Computed values

DFT-r2SCAN predicts that Rb4Fe16GeTe19 [C2] has a density of 5.12 g/cm³, an energy above competing phases of 86 meV/atom and a cohesive energy of 3.38 eV/atom.
DFT-r2SCAN predicts that LaAgO3 [Pnma] has a volume of 14.2 Å³ per atom.
DFT-r2SCAN gives the (0001) facet of Ti9Be4C9 [R-3m] a surface energy of 2.56 J/m².
r²SCAN+U predicts that fresnoite-type Rb2V3O8 has a volume of 17.4 Å³ per atom.
DFT-r2SCAN predicts that Sr7Ag24BeF48 [P1] (remark: the magnetic order is undecided) has a largest atomic moment of 0.45 μB, a magnetisation of 0.00 T and a lead of parallel spins over the best other order of 0.0 meV per magnetic atom.
DFT-HSE06 gives RaSn2O5 [P-1] a calculated band gap of 4.00 eV.
DFT-r2SCAN gives WMo3BC3 [P-6m2] a formation energy of -0.09 eV per atom.
DFT-r2SCAN predicts that Pd17Se2 [Amm2] has a shear modulus of 28 GPa and a Young's modulus of 80 GPa.
DFT-HSE06 gives barium oxide (BaO) [F-43m] a calculated band gap of 3.61 eV. In the lab, BaO (Fm-3m) shows a band gap of 3.9 eV.
r²SCAN+rVV10 gives Na2TlPt3Ir3B7N7Te12 [P3] a formation energy of -0.78 eV per atom.
DFT-r2SCAN predicts that LiPa3O8 [I4/mmm] has an energy above competing phases of -33 meV/atom.
DFT-PBEsol predicts that La3Zr4Ti2N9 [C2/m] has a mean surface energy of the equilibrium shape of 1.24 J/m², a flatness of the equilibrium shape of 1.01, an elongation of the equilibrium shape of 1.01 and a formation energy of a 5 nm particle of -1.566 eV per atom.
rev-vdW-DF2 predicts that PtRhSe2IF [P-1] has a density of 6.83 g/cm³, an energy above competing phases of 71 meV/atom and a states at Fermi level of 0.18 per eV per atom.
DFT-r2SCAN gives Cr3TiS6 [P-31c] a magnetic moment of 0.00 μB per atom.
DFT-PBEsol predicts that V3Se4 [P63/m] has a calculated band gap of 0.00 eV.
r²SCAN+rVV10, without spin-orbit coupling, at 300 K predicts that 6H-BN [P63mc] has a density-of-states mass of the electrons of 1.63 mₑ and a density-of-states mass of the holes of 1.57 mₑ.
DFT-r2SCAN gives CrAlSi [Fdd2] a density of 4.66 g/cm³, an energy above competing phases of 60 meV/atom, a cohesive energy of 4.09 eV/atom and a states at Fermi level of 0.21 per eV per atom.
DFT-r2SCAN predicts that Cr10Rh3Al2 [I4/mmm] has a density of 7.20 g/cm³, a cohesive energy of 4.04 eV/atom and a states at Fermi level of 0.486 per eV per atom.
RPBE predicts that the (111) surface of Pd4InBi7 [P-43m] has an adsorption energy of COOH by RPBE of 0.10 eV, an adsorption energy of HCOO by RPBE of -0.76 eV and an adsorption energy of COOH less that of HCOO by RPBE of 0.87 eV.
r²SCAN+rVV10 predicts that Hf2Be2PbTe2 [Cmmm] has a volume of 20.4 Å³ per atom.
DFT-r2SCAN predicts that the (010) facet of Mn4GaB4 [Immm] has a surface energy of 1.25 J/m².
DFT-r2SCAN gives Na2Zr9C6O6 [C2/m] a shear modulus of 86 GPa and a Young's modulus of 210 GPa.
DFT-HSE06 gives Na2USiO6 [P42/m] a calculated least direct gap of 4.23 eV.
DFT-r2SCAN gives the (103) facet of Zr2Sn [Pnma] a surface energy of 1.62 J/m².
G0W0@r²SCAN (with r²SCAN's spin-orbit coupling added) predicts that ZnSiSe [Pmn21] has a calculated least direct gap by G0W0 with spin-orbit coupling of 2.38 eV and a calculated excess of the least direct gap over the band gap by G0W0 with spin-orbit coupling of 0.00 eV.
DFT-r2SCAN gives ScHf3Ni12 [Im-3m] a root-mean-square Fermi velocity of 4.58 10⁵ m/s, a plasma frequency along a of 3.15 eV, a plasma frequency along b of 3.15 eV and a plasma frequency along c of 3.15 eV.
RPBE predicts that the (111) facet of zinc-blende cobalt mononitride (slab: large) has an adsorption energy of H by RPBE of -0.82 eV, an adsorption energy of S by RPBE of -0.33 eV and an adsorption energy of H less that of S by RPBE of -0.49 eV.
DFT-r2SCAN predicts that the (11-23) facet of Sc3AlO6 [R-3] has a surface energy of 1.54 J/m².
DFT-r2SCAN predicts that NaBeAsO4 [I-4] has a magnetic moment of 0.00 μB per atom.
a hybrid's calculation of manganese's light (HSE06 ΔSCF on r²SCAN+U's structure, scaled to measurement) predicts that Mg11BeB18O39 [P3m1] has an energy of Mn²⁺'s emission of 2.27 eV.
G0W0@r²SCAN (with r²SCAN's spin-orbit coupling added) gives Li2Sn3O7 [P-1] a calculated least direct gap by G0W0 with spin-orbit coupling of 4.83 eV and a calculated excess of the least direct gap over the band gap by G0W0 with spin-orbit coupling of 0.10 eV.
r²SCAN+rVV10 predicts that Li2YCuI6 [Pmn21] has a volume of 35.1 Å³ per atom.